Simulation summary

[r2SCAN+rVV10] NbWSiC₃ (P3m1): computed band-gap energy = 0.00 eV
[DFT-PBEsol] RbAuF4 (Immm) (remark: doubtful: two programs disagree under PBEsol): computed band-gap energy = 2.44 eV
[DFT-HSE06] MoRh2Zn (I4/mmm): computed band-gap energy = 0.00 eV
[DFT-HSE06] Y₂Co₄AlGa₃ (Amm2), at the lattice parameters of Y₂Rh₄AlGa₃: computed band-gap energy = 0.00 eV
[DFT-HSE06] Al₄P₃Sb (Amm2), uniaxial strain ∥ [100]: -1.2%: computed band-gap energy = 0.84 eV
[r2SCANh] CaAl2Si2-type BaCd2As2 (P-3m1): computed band-gap energy = 1.14 eV [experiment: band gap 0.73 eV (powder, photoluminescence)]
[DD-r2SCANH] Mg₃ZnO₄ (P-43m), under 4 GPa pressure: computed band-gap energy = 6.14 eV
[PBEsol+D3] rocksalt NaF (Fm-3m), (111) plane strained biaxially by +3%, remaining dimensions unchanged: computed band-gap energy = 5.91 eV [experiment: unstrained NaF (Fm-3m): band gap 11.9 eV]
[DFT (LDA)] MoN₂F₄ (P-1), uniaxial strain ∥ [100]: -1.6%: computed band-gap energy = 0.00 eV
[DFT-HSE06] InAlN₂ (P3m1), +0.5% isotropic strain within the (11-20) plane: computed band-gap energy = 2.02 eV [experiment: Al0.5In0.5N (alloy, wurtzite, P63mc): optical gap 2.56 eV (film, sputtered on sapphire, degenerate n-type 10^20-10^21 cm-3, Burstein-Moss shifted)]
[HSE12] SrCu₃Ga (I4mm): computed band-gap energy = 0.00 eV
[CAM-B3LYP] BaTiO₃ (P2₁/m): computed band-gap energy = 8.85 eV [experiment: BaTiO3 (perovskite, P4mm): band gap 3.3 eV (approximate)]
[DFT-HSE06] Rh₂Cu (I4/mmm), at the lattice parameters of Au₂Cu: computed band-gap energy = 0.00 eV
[rev-vdW-DF2+SOC] ScTiPd₂ (P4/mmm): computed band-gap energy = 0.00 eV
[rev-vdW-DF2] Hf₂TiS₆ (P-3m1): computed band-gap energy = 0.50 eV
[HSEsol] Cd₃HgZn₂Te₅Se (Cm): computed band-gap energy = 1.21 eV
[HISS] Sc3CoNiZn (I4/mmm): computed band-gap energy = 0.00 eV
[HISS] HfTiBS (R3m): computed band-gap energy = 0.00 eV
[DFT-r2SCAN] RbLiCdO₂ (P3m1): computed band-gap energy = 1.76 eV
[DFT-r2SCAN] HfTi3Si2C6 (P3m1): computed band-gap energy = 1.01 eV
[B3LYP] SrMg₂As₂ (P-3m1): computed band-gap energy = 2.54 eV
[DFT-HSE06] Ru5Pt3 (P-6m2): computed band-gap energy = 0.00 eV
[DFT-HSE06] RhBiSe (P213), at 10 GPa: computed band-gap energy = 0.78 eV
[r2SCAN+D3(BJ)] Au₃AsSe₄ (P-43m): computed band-gap energy = 0.00 eV
[DFT-r2SCAN] AcZn₂PN₄ (I-42m): computed band-gap energy = 1.84 eV
[rMS-RPBEl] Ta₂Pd (P4/nmm), +1.5% shear, axes [001] and [100]: computed band-gap energy = 0.00 eV
[DD-r2SCANH] ZrSnPtS₆ (P3m1), +0.75% shear, axes [1-100] and [0001]: computed band-gap energy = 1.40 eV
[DFT-r2SCAN] Ta2V (P4/nmm), on the lattice of Ta2Mo: computed band-gap energy = 0.00 eV
[DFT-HSE06] Sc₂TiN₃ (Immm), at the lattice parameters of Sc₂ZrN₃: computed band-gap energy = 0.00 eV
[DFT-HSE06] ZnHg₄S₄Te (I-4): computed band-gap energy = 0.67 eV
[AM05] BaAg₂NbS₄ (I222): computed band-gap energy = 0.00 eV
[MS2] Co₂WAl (P4/mmm): computed band-gap energy = 0.00 eV